Formula & Space group & Case & Theory & Remark & Result & experiment \\
\hline
orthorhombic Ag2Rb2TeS & Pmma & - & HSE06+D3 & - & magnetization M 0.00 Bohr magnetons per atom & - \\
orthorhombic GaNdSrO4 & Pna21 & - & rev-vdW-DF2 & - & formation energy per atom -2.85 eV per atom & - \\
monoclinic Al13Cu12SiO27F & Pm & - & r²SCAN+U+rVV10 & - & volumetric mass density 4.98 g/cm^3; energy above the convex hull of competing phases 46 meV atom⁻¹ & - \\
tetragonal Ga2ZnGeP4(103) slab & I-42m & - & r2SCAN & - & surface formation energy 0.98 J m-2 & - \\
tetragonal bismuth orthoarsenate & I41/amd & - & HSE06 & - & V/N 14.2 Å³ per atom & BiAsO4 (P21/c): volume = 13.35 Å³/atom (diffraction) \\
Mg3B2N4 & P42/nnm & Li on Mg's site & r²SCAN, against HSE06's band edges & - & acceptor ionization energy 1.66 eV; depth of the defect's deepest level from the nearer band edge 1.66 eV & - \\
monoclinic CsGa4O4H3F8 & Pm & - & HSE06 & - & bandgap calculated with spin–orbit coupling (SOC) 5.49 eV & - \\
orthorhombic Nb3Ag2AsS6(100) slab & Amm2 & another cut & r2SCAN & perhaps lowered by a distortion & surface formation energy 0.44 J m-2 & - \\
tetragonal MoTl4O5 & I-4 & - & HSE06 & - & calculated min. direct gap 3.08 eV; bandgap calculated with spin–orbit coupling (SOC) 2.52 eV & - \\
monoclinic V2Hf2Si3 & P21/c & - & r2SCAN & - & V/N 15.2 Å³ per atom & - \\
KNi3In4 & R-3m & - & r²SCAN+rVV10 & - & formation energy per atom -0.21 eV per atom & - \\
InGa6Se10 & R32 & - & r²SCAN+rVV10 & - & formation energy per atom -0.68 eV per atom & - \\